- fluorite-type ytterbium(II) fluoride: r²SCAN formation energy -4.03 eV per atom; vs experimental value: formation enthalpy -4.09 eV/atom (298 K)
- Ca7Bi3O2 in I4/mmm, (110) surface: r2SCAN+rVV10 surface energy 0.68 J/m²
- orthorhombic TbFe₆Ge₆ in No. 63: r²SCAN volume 14.3 Å³ per atom; vs experimental value: volume 14.19 Å³/atom (diffraction)
- Li$_2$AgPS$_4$ in Pmn2$_1$: r²SCAN magnetic moment 0.00 μB per atom
- garnet-type Sr$_3$Tm$_2$Ge$_3$O$_{12}$: r²SCAN bulk modulus 119 GPa
- Cu$_4$TiSe$_4$ in I-42m: HSE calculated band gap 2.09 eV; vs experimental value: Cu4TiSe4 (cubic, sulvanite-related 2x2x2 superstructure, F-43c): band gap 1.15 eV (film, spectroscopic ellipsometry)
- Sr$_2$Pd$_4$In$_3$ in Cmce: r²SCAN volume 21.9 Å³ per atom
- face-centered cubic zirconium: isotropic Eliashberg theory in r2SCAN superconducting temperature by isotropic Eliashberg theory in r2SCAN 12.2 K; vs experimental value: Zr (P63/mmc): superconducting temperature 0.546 K (natural isotopic composition)